Computed values

PBEsol+D3 predicts that C3H20N4O10 [No. 42] (under 2 GPa pressure) has a calculated E_gap of 5.4 eV. DFT-PBEsol predicts that PTlF6 [No. 148] has a calculated E_gap of 6.2 eV. DFT-HSE06 gives lanthanum yttriate [No. 148] a calculated E_gap of 5.5 eV. rev-vdW-DF2 gives silicon(IV) chloride [No. 217] a calculated E_gap of 5.3 eV. DFT-HSE06 gives AgCo5Al6 [No. 65] a calculated E_gap of 0.0 eV. HSE06+D3 gives montroydite (mercury monoxide) [No. 62] (-0.8% equibiaxial strain in (010)) a calculated E_gap of 2.7 eV. In the lab, unstrained HgO (Pnma) shows a band gap of 1.9 eV (powder). rVV10 predicts that CdAsI [P21/m] (on the lattice of CdSbI) has a calculated E_gap of 0.0 eV. DFT-PBEsol gives copper silver sulfide [No. 63] (-2% equibiaxial strain in (001)) a calculated E_gap of 0.0 eV. Experimentally, unstrained AgCuS (room-temperature orthorhombic (beta), Cmc21) has a band gap of 0.9 eV (optical diffuse reflectance). BEEF-vdW gives B-ditantalum pentoxide [No. 15] (+1% equibiaxial strain in (100)) a calculated E_gap of 3.3 eV. Experiment gives Ta2O5 (phase not stated) a band gap of 4.0 eV (n-type). DFT-HSE06 gives Zr2CrMnCo2 [No. 63] (+3% equibiaxial strain in (100)) (remark: doubtful: it relaxed to a cell whose proportions differ from the given one's by over 8%) a calculated E_gap of 0.0 eV. DFT (LDA) predicts that Sc5Ge3 [No. 193] (-3% equibiaxial strain in (0001)) has a calculated E_gap of 0.0 eV. DFT-HSE06 predicts that V6CuTeSe [No. 174] (with the lattice vectors of Ti6CuTeSe) has a calculated E_gap of 0.0 eV. DFT-HSE06 predicts that NbAs2 [C2/m] (started as C2) has a calculated E_gap of 0.0 eV. Experiment gives it a band gap of 0 eV (a metal, no gap). DFT-HSE06 gives RbNa2Ag3P2 [R-3m] a calculated E_gap of 1.3 eV. DFT-HSE06 predicts that Nb10PdPt [No. 12] has a calculated E_gap of 0.0 eV. PBEsol+DMFT predicts that CaCoPtSi2 [I-4m2] has a calculated E_gap of 0.0 eV. PBEsol+U gives Ag2UF6 [No. 189] a calculated E_gap of 2.2 eV. DFT (LDA) gives NiZn2Cu5 [No. 47] a calculated E_gap of 0.0 eV. DFT-HSE06 gives Ca4N2Se [No. 63] a calculated E_gap of 1.7 eV. OFR2 predicts that CaMnF6 [R-3] has a calculated E_gap of 2.9 eV. revPBE0 predicts that disilicon hexaiodide [No. 148] has a calculated E_gap of 4.8 eV. HSE06+D3(BJ) predicts that Ta2Se [No. 129] has a calculated E_gap of 0.0 eV. In experiments on it, the band gap is 0 eV (a metal, no gap). DFT-HSE06 predicts that LuInSe2 [R-3m] has a calculated E_gap of 1.0 eV. DFT-r2SCAN gives Ru3Ir [No. 25] a calculated E_gap of 0.0 eV. HISS+SOC gives HfPo [F-43m] a calculated E_gap of 0.0 eV. evGW@r²SCAN gives C6H10O3 [No. 145] (under 6 GPa pressure) a calculated E_gap of 8.6 eV. HSEsol gives InAlO3 [R3c] (-3% biaxial strain in the (10-10) plane, other dimensions held) a calculated E_gap of 4.2 eV. DFT-HSE06 predicts that VMo3B4 [No. 2] has a calculated E_gap of 0.0 eV. DFT-HSE06 gives bcc elemental antimony (under 1 GPa pressure) a calculated E_gap of 0.0 eV. Experimentally, Sb (amorphous) at ambient pressure has a band gap of 0.1 eV. HSE06+D3(BJ) predicts that In3Ga5Se5S3 [No. 156] has a calculated E_gap of 1.7 eV. DFT-r2SCAN predicts that Ba4AsI5 [Immm] has a calculated E_gap of 1.8 eV. HSEsol gives Mn2IrRh2PtAl2 [No. 115] (P-4m2 ordering, 33% unlike pairs) a calculated E_gap of 0.0 eV.